Computed values

cobalt monogermanide(001) slab (Pnma, #62), 12.1 Å film
functional: HISS
calculated energy gap: 0.00 eV
expt.: bulk CoGe (P213): band gap 0 eV (metallic, no gap)

Mn<sub>6</sub>Co<sub>5</sub>Ni(001) slab (Immm, #71), 6.0 Å film
functional: PBEsol
E<sub>vac</sub> − E<sub>F</sub>: 4.77 eV

In<sub>4</sub>NP<sub>2</sub>As(010) slab (Cm, #8), 4.0 Å film
functional: r²SCAN+rVV10
calculated energy gap: 2.00 eV

Zr<sub>2</sub>SiAsTe<sub>2</sub> (P-4m2, #115)
functional: rev-vdW-DF2
lattice parameter a: 3.752 Å
c-axis length: 9.781 Å
density ρ: 6.522 g/cm^3
average nearest-neighbor distance ⟨d<sub>NN</sub>⟩: 2.812 Å
average distance d<sub>avg</sub> from Si to the 8 nearest atoms: 2.728 Å

In<sub>2</sub>GaAlO<sub>6</sub> (P1, #1), neutral Vac<sub>O</sub> defect (next to 1 Al and 2 Ga), 30-atom cell
functional: r2SCAN
average outward relaxation of the first-neighbor shell around the defect: -0.048 Å
greatest distance moved by any host atom: 0.261 Å

Sr2FeNbO6 (Fm-3m), Zn substituting for Fe, 1 in 4
functional: r2SCAN
remark: not the ground state
lattice parameter a: 7.941 Å
average bond length at the dopant site (6 nearest neighbors): 2.040 Å
relative change in volume per atom: -0.462 %

SrZnB<sub>2</sub>O<sub>5</sub> (C2, #5), neutral Vac<sub>O</sub> defect (site 3 of 3), 27-atom cell
functional: HSE06
calculated largest energy gap near the Fermi level: 4.632 eV
calculated gap between the highest occupied and lowest unoccupied levels: 4.632 eV

V<sub>8</sub>Ir(110) slab (I4/mmm, #139), 18.8 Å film
functional: PBEsol
specific surface energy: 3.09 J/m²